1. MoSnS<sub>2</sub>Se<sub>2</sub>, 2D sheet: DFT (PBEsol) DOS within ~0.2 eV of E<sub>F</sub> 0.606 states/eV per atom
2. silver chromium disulfide in R3m, No. 160: DFT (PBE) density 5.046 g/cc, average nearest-neighbor distance 2.412 angstrom, lattice parameter along the a axis 3.542 angstrom, lattice parameter c 20.35 angstrom, average of the 5 shortest interatomic distances from the Ag site 2.737 angstrom; vs lab value: a = 3.487 Å
3. Ti2NbN3 in Pmmn: PET-MAD-S 1.6 (machine-learned potential) E<sub>f</sub> -1.72 eV atom⁻¹
4. Ti5W3 in Im-3m: PET-OMat-S (machine-learned potential) lowest q = 0 optical phonon frequency ν<sub>opt</sub> (minus sign if imaginary) -70.00 cm⁻¹
5. GeSi<sub>5</sub>C<sub>6</sub> in P3m1, No. 156: DFT (PBE) harmonic average of the effective mass of holes over crystal directions 0.549 m_0
6. GdNi<sub>8</sub>Si<sub>3</sub> in C2/c, No. 15: PBE+U lattice parameter along the a axis 6.311 angstrom, b lattice parameter 13.69 angstrom, lattice parameter c 7.488 angstrom, β (conventional cell) 113.6 °; vs lab value: a = 6.326, b = 13.725, c = 7.495 Å (Guinier powder X-ray diffraction, on the paper's own axes)
7. Cu<sub>2</sub>InAlTe<sub>4</sub> in I-4, No. 82: DFT-LDA calculated E<sub>gap</sub> 0.58 eV
8. InGa3Al2Sb6 in Cm: DFT (PBE) average volume per atom 31.1 Å³/atom
9. AlB<sub>4</sub>Sb<sub>5</sub> in R3m, No. 160: DFT (PBE) average volume per atom 20.4 Å³/atom
10. InAlP<sub>2</sub> in P3m1, No. 156: MACE-MPA-0 (machine-learned potential) modulus of rigidity (Hill average) 35.30 GPa, modulus of elasticity (Hill average) 92.08 GPa, C11 129.6 GPa, C12 62.67 GPa, C13 44.16 GPa, C33 144.6 GPa
11. MgZn<sub>2</sub>O<sub>3</sub> in Cm, No. 8: DFT (PBEsol) lattice parameter along the a axis 5.590 angstrom, b lattice parameter 9.680 angstrom, lattice parameter c 5.575 angstrom, density 4.744 g/cc, average nearest-neighbor distance 1.969 angstrom, β (conventional cell) 109.5 °
12. TaW in P4/nmm: DFT (PBE) density 17.73 g/cc, average nearest-neighbor distance 2.786 angstrom, lattice parameter along the a axis 3.227 angstrom, lattice parameter c 6.562 angstrom, average of the 8 shortest interatomic distances from the W site 2.786 angstrom
13. Sr<sub>2</sub>ZrSnO<sub>6</sub> in Pmm2, No. 25, P = 6 GPa: rigid-ion Morse (force field) (remark: doubtful) average volume per atom 13.5 Å³/atom
14. InGa3N3Sb in P3m1, -1.5% biaxial strain in the (0001) plane: rev-vdW-DF2 calculated E<sub>gap</sub> 0.00 eV
15. CeRhCd2In3 in P-4m2, +3% biaxial strain in the (100) plane: DFT (PBEsol) average volume per atom 23.3 Å³/atom
16. Pt<sub>2</sub>AgCu<sub>5</sub> in Cmmm, No. 65: DFT (PBE) average volume per atom 13.7 Å³/atom
17. SnGeO4 in Pmn21, +2% uniaxial strain along [100]: PET-OMAD-S (machine-learned potential) average volume per atom 10.8 Å³/atom
18. cubic SrHfO3 in Pm-3m: DFT (PBEsol) calculated E<sub>gap</sub> 3.69 eV; vs lab value: band gap 6.1 eV (cubic perovskite)
19. SnRuAs<sub>2</sub> in R3m, No. 160, P = 1 GPa: DFT (PBE) calculated E<sub>gap</sub> 0.00 eV
20. KLiNb2O6 in R3: DFT (PBEsol) average volume per atom 12.4 Å³/atom
21. Ge<sub>2</sub>SeTe in Cm, No. 8, [010] axis strained uniaxially by +1.5%: SevenNet-0 (machine-learned potential) energy relative to the unstrained structure 0.891 meV per atom, σ (uniaxial, tension positive) 0.723 GPa
22. YReFe<sub>2</sub>Si<sub>2</sub> in Cmmm, No. 65: PET-OMat-S (machine-learned potential) (remark: without LO-TO splitting) highest-frequency Γ mode without LO–TO splitting 448 cm⁻¹
23. Ga5AlN6 in R3: r2SCAN+rVV10 average volume per atom 11.1 Å³/atom
24. Sn4S7Se in R3m, +2% uniaxial strain along [0001]: revTPSS calculated E<sub>g</sub>^dir 1.183 eV
25. Ruddlesden-Popper Sr2TiO4 in I4/mmm, at 8 GPa: DFT (PBEsol) (remark: doubtful) electron band mass 0.56 m_0
26. Zr2Fe2AsI in R3m, at 10 GPa: DFT (PBE) lattice parameter along the a axis 4.135 angstrom, lattice parameter c 20.39 angstrom, density 8.182 g/cc, average nearest-neighbor distance 2.484 angstrom, minimum first-shell coordination distance d<sub>min</sub> of I 2.543 angstrom, longest I bond length in the first coordination shell 2.557 angstrom
27. ZrNbMo2 in P2/m: DFT (PBE) (remark: doubtful) avg. Fermi velocity v<sub>F</sub> 4.562 10⁵ m/s
28. CdI2-type hafnium diselenide: rev-vdW-DF2 E<sub>f</sub> -1.39 eV atom⁻¹
29. GaInO<sub>3</sub> in Cm, No. 8: DFT (PBE) average volume per atom 12.7 Å³/atom; vs lab value: GaInO3 (P63/mmc): volume 11.42 Å³/atom (diffraction)
30. Sr2TiFeO6 in Fm-3m: DFT (PBEsol) average volume per atom 11.1 Å³/atom
31. Na4RuIrO6 in C2, +1.5% uniaxial strain along [100], other dimensions held: HSE06@PBE calculated E<sub>gap</sub> 0.91 eV
32. AuCo<sub>4</sub>In<sub>3</sub> in P-6m2, No. 187, P = 7.5 GPa: DFT (PBEsol) ΔV/V -6.250 %